Formula & Symmetry & Case & Method & Remark & Result & observed \\
\hline
Pt2GeSi & Pmn21 & +0.5% biaxial strain in the (010) plane & DFT (PBEsol) & - & V/N 15.6 A^3/atom & - \\
ordered Ga$_{0.25}$Al$_{0.75}$N & Pm & - & HSE06@PBE & - & calculated minimum direct band gap 4.872 eV & Ga0.25Al0.75N (alloy, wurtzite, P63mc): band gap 5.25 eV (film, 300 K, deep-UV photoluminescence) \\
ordered Sc$_{0.25}$Al$_{0.75}$N & Cm & +1% biaxial strain in the (100) plane & vdW-DF2 & - & hole effective mass (harmonic mean over directions) 2.551 m0 & - \\
α-quartz SiO2 & P3221 & - & AM05 & - & V/N 13.4 A^3/atom & volume 12.58 Å³/atom (298 K, diffraction) \\
B$_2$FeMo$_2$ & P4/mbm & - & DFT (PBE) & - & electronic density of states near the Fermi level (within about 0.2 eV) 0.531 states/eV per atom; degree of spin polarisation around E$_F$ -28.90 %; largest atomic spin magnetic moment 1.670 μB & - \\
ordered Ga$_{0.4}$In$_{0.2}$Al$_{0.4}$N & R3m & - & DFT (PBE) & - & V/N 10.0 A^3/atom & - \\
AuPdSn$_8$ & C222 & +1% biaxial strain in the (001) plane & DFT (PBEsol) & doubtful & elastic strain energy 1.687 meV atom⁻¹ & - \\
K2HfMoO6 & P4/mmm & - & PET-OMat-S (machine-learned potential) & - & minimum optical phonon frequency ω$_{min}$ at the Γ point (imaginary modes negative) -270.7 cm^-1 & - \\
ordered MgGe$_{0.5}$Si$_{0.5}$N$_2$ & Pc & -0.75% uniaxial strain along [010] & PET-OMat-S (machine-learned potential) & - & V/N 11.4 A^3/atom & - \\
cubic perovskite CrO$_3$Sr & Pm$\bar{3}$m & - & r2SCAN+rVV10 & doubtful & electronic density of states near the Fermi level (within about 0.4 eV) 0.554 states/eV per atom & - \\
SnSi3O8 & Cmmm & - & PET-OMat-S (machine-learned potential) & - & minimum optical phonon frequency ω$_{min}$ at the Γ point (imaginary modes negative) 162.0 cm^-1 & - \\
wurtzite MgTe & P63mc & +1.6% biaxial strain in the (11-20) plane & HSE06@PBE & - & calculated minimum direct band gap 2.953 eV & unstrained MgTe (β, wurtzite, P63mc): band gap 3.49 eV (direct) \\